Calculated properties

Crystal & Symmetry & System & Functional & Remark & Result & expt. \\
\hline
fluorite-type CoSi2 & Fm-3m & -1.2% uniaxial strain along [111] & PBEsol & - & electronic density of states near the Fermi level (within about 0.2 eV) 0.336 states/eV per atom; mean Fermi velocity ⟨v_F⟩ 7.569 10⁵ m/s; strain energy 1.524 meV per atom; uniaxial tensile stress (negative in compression) -3.178 GPa & - \\
MnHo3Se6 & Cmc2_1, #36 & - & PBE & - & enthalpy of formation -1.72 eV per atom & - \\
KFeAs3O9 & R3 & - & PBE+U & - & highest spin magnetic moment among all atomic sites 3.760 Bohr magnetons & - \\
rhombohedral GeSe & R3m, #160 & - & GW (G₀W₀@PBE) & doubtful: the step to a band edge, which was taken from another method's bands, may not hold here & calculated lowest direct band-gap energy E_dir 0.180 eV & GeSe (Pnma): smallest direct gap 1.15 eV (single crystal, room-temperature absorption) \\
MoTiNbN3 & Amm2, #38 & under biaxial strain of -1.6% in the (001) plane & LAK & - & electronic density of states near the Fermi level (within about 0.2 eV) 0.110 states/eV per atom & - \\
NaCl-type GaN & - & - & r2SCAN & - & bulk modulus K 246 GPa & bulk modulus 208 GPa (rock salt, high-pressure phase, bulk sample, high-pressure X-ray diffraction) \\
Ga3AlO6 & Cm & +1% biaxial strain in the (001) plane & PET-MAD-S 1.6 (machine-learned potential) & - & cell volume per atom 10.3 A^3/atom & - \\
ordered Si0.625Ge0.375 & P-43m, #215 & pressurized to 1 GPa & r2SCAN & - & lowest zone-centre optic mode frequency (negative when imaginary) 107.1 cm-1 & - \\
Ge2BiSb3Se8 & C222, #21 & - & PBEsol & - & enthalpy of formation -0.18 eV per atom & - \\
AlScLa2O6 & I4/m, #87 & - & PBEsol & - & static dielectric constant 33.7 & - \\
ordered W0.5Mo0.5Te2 & P-6m2, #187 & - & optB88-vdW & doubtful & hole eff. mass (directional harmonic avg.) 1.288 m₀ & - \\
Li3As & Fm-3m, #225 & - & PET-OMat-S (machine-learned potential) & - & bulk modulus K 39 GPa & - \\
Al7Cu4Ni2Co2 & P3m1, #156 & under biaxial strain of -2.4% in the (0001) plane & EAM (force field) & - & strain energy 9.282 meV per atom; ⟨σ_∥⟩ (tension positive) -4.031 GPa & - \\
In4Sb3Bi & Pmm2, #25 & - & PBEsol & - & cell parameter a 4.644 angstrom; cell parameter along the b axis 9.296 angstrom; c 6.569 angstrom; calculated density 6.052 g/cm3; average distance from each atom to its closest neighbor 2.835 angstrom & - \\
Ga2InP3 & Cmc2_1, #36 & +2% uniaxial deformation along [100] & PET-OMAD-S (machine-learned potential) & - & strain energy 2.691 meV per atom; uniaxial tensile stress (negative in compression) 1.962 GPa & - \\
WTaTe4 & - & 2D sheet & PBE & - & electronic density of states near the Fermi level (within about 0.2 eV) 0.659 states/eV per atom & - \\
Ti2SiO6 & C2, #5 & -2% uniaxial deformation along [001] & PBEsol & - & cell parameter a 9.116 angstrom; cell parameter along the b axis 5.583 angstrom; c 5.817 angstrom; calculated density 2.467 g/cm3; average distance from each atom to its closest neighbor 1.712 angstrom; minimum first-shell coordination distance d_min of Ti 1.801 angstrom & - \\
ordered InSe0.5S0.5 & P-6m2, #187 & P-6m2 ordered phase, 0% dissimilar pairs & HSE06@PBE & - & calculated bandgap energy 1.20 eV & - \\
Ga2InSc3N6 & C2, #5 & at the lattice parameters of Sc3InAl2N6 & LDA & - & electron effective mass 0.50 m₀ & - \\
AlGa2P3 & I-4m2, #119 & - & GFN1-xTB (tight binding) & - & elastic stiffness coefficient c44 47.14 GPa; Poisson's ratio ν_H in the Hill approximation 0.274; empirical-model Hv 5.590 GPa; longitudinal sound speed in the polycrystalline material 6.052 km s⁻¹; polycrystalline transverse sound velocity 3.377 km s⁻¹; θ_D from the mean sound velocity 398.8 K & - \\
Ni2PdCo2Fe5 & P4/mmm, #123 & - & vdW-DF-C09 & - & calculated bandgap energy 0.00 eV & - \\
SnPd & Pnma, #62 & - & PBEsol & - & cell volume per atom 19.0 A^3/atom & volume 18.74 Å³/atom (diffraction) \\
CsCl-type TiCo & - & - & PBEsol & - & cell volume per atom 12.7 A^3/atom & - \\
Ti2SrBaO6 & Cm, #8 & under biaxial strain of +1.6% in the (010) plane & MACE-MPA-0 (machine-learned potential) & - & strain energy 5.493 meV per atom; ⟨σ_∥⟩ (tension positive) 3.696 GPa & - \\